* rhombohedral Bi₂ZrLu (space group R3̄m): r²SCAN density 10.07 g/cm³, energy above competing phases 101 meV/atom, cohesive energy 4.23 eV/atom, states at Fermi level 0.58 per eV per atom
* tetragonal WAl₂Cl₂ (space group I4/mmm): r²SCAN chroma C* 3, lightness L* 63, redness a* -1, yellowness b* -2, least plasma energy over polarisations 0.14 eV, ratio of the second-greatest to the greatest of the three principal plasma energies 0.78
* monoclinic FeMnSi₂ (201̄) (space group P2₁): r²SCAN work function 4.92 eV
* monoclinic HgGeSe (111̄) (space group P2₁/m): r²SCAN+rVV10 (remark: perhaps lowered by a distortion) surface energy 0.38 J/m2
* orthorhombic GaCu₃S₄ (space group P222₁): r²SCAN volume 17.9 Å³/atom
* monoclinic WCrO₄ (space group C2/m): r²SCAN computed least direct gap 1.10 eV
* Ru3IrSb9Te3 (space group R3), (13-41) surface: r²SCAN (remark: may be polar) surface energy 0.99 J/m2
* Rb4KTlCd2Ga2Se8 (space group P21), temperature: 300: r²SCAN lattice thermal conductivity along c at 300 K by the Boltzmann equation in r2SCAN 0.32 W/(m K)
* cubic Nb₃Sb (space group Pm3̄n), wavelength: 633, thickness: 10: GGA-PBEsol yellowness b* 2, chroma C* 3, share of sunlight that a flat surface absorbs 39 %, transmittance of daylight through a film 10 nm thick 13 %, width of the hyperbolic range of photon energy 0.00 eV, contrast of the reflectance between polarisations at 633 nm 0 points
* tetragonal MoRh₂O₆ (space group P4₂/mnm): HSE volume 10.6 Å³/atom; vs experiment: volume 10.68 Å³/atom (diffraction)
* orthorhombic MnCrV₂Si (space group P2₁2₁2₁): r²SCAN shear modulus 79 GPa, Young's modulus 187 GPa
* triclinic Cd₃HgCs₂Te₅ (space group P1̄): r²SCAN bulk modulus 14 GPa
* Nb6CuCd (space group Pm-3): r²SCAN bulk modulus 167 GPa
* tetragonal WNb₄Si₃ (101) (space group I4/mcm): r²SCAN surface energy 2.39 J/m2
* monoclinic OF₈S (space group Cc): HSE computed band gap 6.37 eV
* orthorhombic Hf₃RbCs₂Ge₃SbO₁₆ (space group Cmc2₁): r²SCANh density 4.53 g/cm³, energy above competing phases 23 meV/atom
* orthorhombic Ni₆GeO₈ (space group Cmmm): r²SCAN+U+rVV10 net moment 0.00 μB/atom
* cubic CdTe₂ (space group Pa3̄): r²SCAN+rVV10 computed band gap 0.70 eV; vs experiment: CdTe2 (Pa-3): band gap 1.08 eV (film, indirect gap)
* La2AsBr2 (space group R-3m): r²SCAN, with independent particles film's extinction coefficient k at 193 nm 1.53, film's refractive index n at 193 nm 2.18
* ZnIn2SnN4 (space group Pmn21), carriers: holes: HSE least vertical distance from the holes' band to the next, near its edge, in HSE06 0.01 eV
* monoclinic Bi₂SnNa₃ (space group C2/m): r²SCAN+rVV10 volume 27.6 Å³/atom
* orthorhombic AlLa₃O₆ (space group Cmc2₁): r²SCAN net moment 0.00 μB/atom
* monoclinic GaCs₃O₃ (111̄) (space group P2₁/c): r²SCAN surface energy 0.24 J/m2
* rhombohedral As₄S₃ (space group R3): r²SCAN+rVV10 net moment 0.00 μB/atom
* tetragonal Mg₃Pb₂Ca₂Tl₂Ge₄S₁₆ (space group I4̄2d), temperature: 300, mass of: Ca, mass: 207.2: Boltzmann equation in r²SCAN, with Ca's mass set to 207.2 mean lattice thermal conductivity at 300 K by the Boltzmann equation in r2SCAN, with one element's mass changed 0.49 W/(m K), lattice thermal conductivity in its best direction at 300 K by the Boltzmann equation in r2SCAN, with one element's mass changed 0.54 W/(m K), lattice thermal conductivity in its worst direction at 300 K by the Boltzmann equation in r2SCAN, with one element's mass changed 0.47 W/(m K), ratio of the best direction's lattice thermal conductivity to the worst's at 300 K by the Boltzmann equation in r2SCAN, with one element's mass changed 1.14, mean lattice thermal conductivity with one isotope of each element at 300 K by the Boltzmann equation in r2SCAN, with one element's mass changed 0.49 W/(m K), mean width of the phonons, as a share of their frequency, at 300 K by the Boltzmann equation in r2SCAN, with one element's mass changed 4.33 %
* trigonal Zn₂NaKAs₂ (space group P3̄m1): r²SCAN+rVV10 net moment 0.00 μB/atom
* monoclinic GeSiSe₃ (space group C2/m): r²SCAN+rVV10 energy of formation -0.34 eV/atom
* monoclinic TaLuPbSrO₆ (space group P2₁), gap: HSE06, wavelength: 193, period: 100, width: 30, height: 150: Meep, on r²SCAN with the gap of HSE06 wire-grid extinction ratio at 193 nm 36.5 dB, wire-grid transmittance at 193 nm 22 %
* rhombohedral Mg₂Zr₂TeO₁₂B₂ (space group R3): r²SCAN energy of formation -2.72 eV/atom
* Li2SrTiS4 (space group I-42m): r²SCAN bulk modulus 43 GPa
* monoclinic Mn₆PbBa₇O₂₀ (space group Cm): r²SCAN density 6.38 g/cm³, energy above competing phases 25 meV/atom, cohesive energy 5.28 eV/atom
* cubic Ga₂Ir₆B (space group Fm3̄m): r²SCAN+rVV10 bulk modulus 295 GPa